First-principles data

formula & symmetry & system & method & remark & result & expt. \\
\hline
CrF6FeRb & No. 74 & - & PBE+U & - & mean atomic volume 16.2 Å^3/atom & - \\
α-chromium & - & - & DFT-PBEsol & doubtful & mean atomic volume 11.1 Å^3/atom & volume 11.99 Å³/atom (diffraction) \\
HfMoSe3Te & No. 156 & - & PBE+D3(BJ) & - & mass density 7.835 g/cm³; average nearest-neighbour interatomic distance 2.635 angstrom; length of lattice vector a 3.444 angstrom; unit cell dimension c 13.18 angstrom; Hf-site bond length averaged over the 6 nearest neighbours 2.755 angstrom & - \\
La3BiO4Cl4 & I4mm & - & DFT-PBE & - & harmonic average of the effective mass of holes over crystal directions 2.204 m_0 & - \\
MoS8Ta2Ti & No. 25 & - & r²SCAN+D3(BJ) & - & average DOS within approximately ±0.4 eV of the Fermi level 0.535 states/eV per atom & - \\
GaInSSe & No. 187 & uniaxial strain ∥ [1-100]: -2% & PBE+D3 & - & mean atomic volume 25.6 Å^3/atom & - \\
Fe2Se4Zn & No. 227 & spin-unpolarized & DFT-PBEsol & doubtful: it includes the strain energy of another functional's geometry & energy relative to the ferromagnetically initialized state 26.60 meV per Fe atom & - \\
BaF4Sr & No. 123 & under biaxial strain of +1% in the (100) plane & hybrid DFT (HSE06) & - & calculated lowest direct band-gap energy E_dir 8.536 eV & - \\